Zn₅Er (space group P6/mmm, hexagonal) by GGA-PBE → average volume per atom 17 Å³ per atom; vs experiment: volume = 17.54 Å³/atom (diffraction)
brookite (TiO₂) by GGA-PBEsol → average volume per atom 11 Å³ per atom; vs experiment: volume = 10.72 Å³/atom (diffraction)
CdCu (space group Pm-3m, cubic) by LAK → average volume per atom 17 Å³ per atom
NbTaTiN₃ (space group P3m1, trigonal) by PET-OMat-S (machine-learned potential) → average volume per atom 10 Å³ per atom
CdMgSSe (space group P3m1, trigonal), -2.4% (10-10) biaxial strain by r²SCAN → average volume per atom 25 Å³ per atom
AlBNAs (space group R3m, rhombohedral), -1.5% (0001) biaxial strain by GGA-PBEsol → average volume per atom 12 Å³ per atom
Ruddlesden-Popper ZrBa₂O₄ by CHGNet 0.3.0 (machine-learned potential) → average volume per atom 18 Å³ per atom; vs experiment: volume = 17.16 Å³/atom (diffraction)
Ni₃Pd₄Co₃ (space group Cm, monoclinic), -2.4% axial strain in the [100] direction by PET-OMat-S (machine-learned potential) → average volume per atom 13 Å³ per atom
AlGaN₂ (space group Cm, monoclinic) by r²SCAN → average volume per atom 11 Å³ per atom
BaSrRu2O6 (space group Fm-3m) by GGA-PBE → average volume per atom 13 Å³ per atom
Cu2HgBr4 (space group I-42m) by LDA → average volume per atom 25 Å³ per atom
HfSnO₄ (space group Cmmm, orthorhombic) by PET-MAD-S 1.6 (machine-learned potential) → average volume per atom 12 Å³ per atom
PbCl₂ (space group Fm-3m, cubic), -3% axial strain in the [110] direction by r²SCAN → average volume per atom 28 Å³ per atom; vs experiment: unstrained PbCl2 (Pnma): volume = 25.91 Å³/atom (diffraction)
GaTlS₂ (space group P3m1, trigonal) by PBE+D3(BJ) → average volume per atom 24 Å³ per atom
Ni₃Co₃FePt (space group P4mm, tetragonal), -1.5% (001) biaxial strain by GGA-PBE → average volume per atom 12 Å³ per atom
PbLaScO4 (space group I4mm), -1.5% uniaxial strain along [001] by SevenNet-0 (machine-learned potential) → average volume per atom 15 Å³ per atom
Sc2InN3 (space group P-3m1) by LDA → average volume per atom 11 Å³ per atom
CaSi (space group Fm-3m) by GGA-PBE → average volume per atom 28 Å³ per atom; vs experiment: CaSi (Cmcm): volume = 24.22 Å³/atom (diffraction)
Ge₃Si (space group P-6m2, hexagonal), -1.5% axial strain in the [0001] direction by GFN1-xTB (tight binding) → average volume per atom 24 Å³ per atom
GeSi₃O₈ (space group C2, monoclinic) by SevenNet-0 (machine-learned potential) → average volume per atom 15 Å³ per atom
AlNaTe₂ (space group Amm2, orthorhombic) by LDA → average volume per atom 27 Å³ per atom
In₄CuAg (space group I422, tetragonal), +3% axial strain in the [001] direction by vdW-DF-C09 → average volume per atom 21 Å³ per atom
Bi₄AlGa₃ (space group R3m, rhombohedral) by GGA-PBEsol → average volume per atom 32 Å³ per atom
moissanite-6H (SiC), +1.5% axial strain in the [0001] direction by Tersoff (force field) → average volume per atom 10 Å³ per atom; vs experiment: unstrained SiC (6-layer polytype, P63mc): volume = 10.36 Å³/atom (diffraction)